Simulation summary

Within CHGNet 0.3.0 (machine-learned potential), Ge2SeSnTe2 (Cm) (remark: doubtful: it relaxed to a cell whose proportions differ from the given one's by over 8%) is found to have a volume of 28.4 Å³ per atom.
CdHK2Sb (P21/m) was studied in DFT (PBEsol), where its volume equals 28.1 Å³ per atom.
Within DFT (PBEsol), In2Al3As4Sb (Imm2) is found to have a volume of 26.2 Å³ per atom.
Sc2RuNi (P4/mmm) was studied in PET-OMat-S (machine-learned potential), where its volume equals 16.2 Å³ per atom.
Within DFT (PBEsol), GaSrZn (P63/mmc) (remark: doubtful: it relaxed to a cell whose proportions differ from the given one's by over 8%) is found to have a volume of 24.0 Å³ per atom.
Cd2SeTe (Pmc21) was studied in bond-order (force field), where its volume equals 30.6 Å³ per atom.
SbSc4Se2Te (P2/m) was studied in HSE06 hybrid DFT, where its volume equals 22.5 Å³ per atom.
Within r2SCAN meta-GGA, Ag9Cu (P4/m) is found to have a volume of 16.7 Å³ per atom.
Within DFT (PBEsol), monoclinic ScOF (P21/c) is found to have a volume of 11.4 Å³ per atom. When ScOF (P21/c) is measured, the volume is 11.46 Å³/atom (diffraction).
ScTiPt (P-62m) was studied in r2SCAN meta-GGA, where its volume equals 18.5 Å³ per atom.
Within HSE06 hybrid DFT, CoSi2Ta2 (Immm) is found to have a volume of 13.7 Å³ per atom.
AlFeGa4 (I4/mcm) was studied in DFT (PBEsol), where its volume equals 15.5 Å³ per atom.
SnGe2ZnO4 (Pm) was studied in r2SCAN+rVV10, where its volume equals 15.7 Å³ per atom.
Within r2SCAN+D3(BJ)-ATM, orthorhombic perovskite LaO3Y is found to have a volume of 15.2 Å³ per atom.
Within r2SCAN meta-GGA, Sb4Sc5Se (I4/m) is found to have a volume of 24.4 Å³ per atom.
GaN2Sc (Cm) was studied in r2SCAN meta-GGA, where its volume equals 12.5 Å³ per atom.